When InGa3NP2As in Pmm2 (+3% biaxial strain in the (001) plane, other dimensions held) is calculated with optB86b-vdW, the theoretical band gap E_g is 0.00 eV.

When r-boron nitride ((0001) plane strained biaxially by +0.75%) is calculated with DD-RSH-CAM, the theoretical direct gap E_g,dir is 7.222 eV. In the lab, BN (hexagonal (layered), P63/mmc) shows a smallest direct gap of 6.42 eV (film, 300 K, photocurrent excitation spectroscopy).

We ran PBEsol+DMFT on CrW3Sb8 in P422, tetragonal (remark: not the ground state) and found that its largest persistent d-electron local moment in the paramagnet is 3.496 μ_B and its largest instantaneous d-electron local moment is 3.733 μ_B.

When ZrSn2Se6 in P-3m1, trigonal is calculated with HSE06+D3(BJ), the V/N is 24.3 Å³/atom.

When ordered Ba0.5Ca0.5PdAl2 in Amm2, orthorhombic is calculated with DFT (PBEsol), the resistivity ρ at 300 K is 25.0 μΩ-cm.

We ran HSE06+D3 on indium monosulfide (InS) in R-3m, rhombohedral (applied [11-20]–[0001] shear of +1.5%) and found that its theoretical direct gap E_g,dir is 1.742 eV, its energy difference ΔE with respect to the unstrained lattice is 0.097 meV/atom and its τ_shear is 0.084 GPa. Experimentally, unstrained InS (β, orthorhombic) has a smallest direct gap of 2.58 eV.

When ordered MgS0.5Se0.25Te0.25 in Amm2, orthorhombic is calculated with HSE06 hybrid DFT, the theoretical direct gap E_g,dir is 2.529 eV.

We ran HSE06 hybrid DFT on Ti2InC MAX phase (-0.75% uniaxial strain parallel to [0001]) and found that its V/N is 14.8 Å³/atom.

We ran HSE06 hybrid DFT on NiAs-type IrSn (remark: without LO-TO splitting) and found that its highest optical phonon frequency at Γ is 175 cm⁻¹.

When SrZnCdF6 in P312 is calculated with DFT (PBEsol), the V/N is 15.3 Å³/atom.

We ran CHGNet 0.3.0 (machine-learned potential) on chi-WCo3 ((10-10) plane strained biaxially by +1.5%) and found that its lowest q = 0 optical phonon frequency ν_opt (minus sign if imaginary) is 80.21 cm⁻¹.

We ran PET-OMat-S+D3(BJ) (machine-learned potential) on MgBe3Se4 in P6_3mc, hexagonal and found that its bulk elastic modulus is 70 GPa.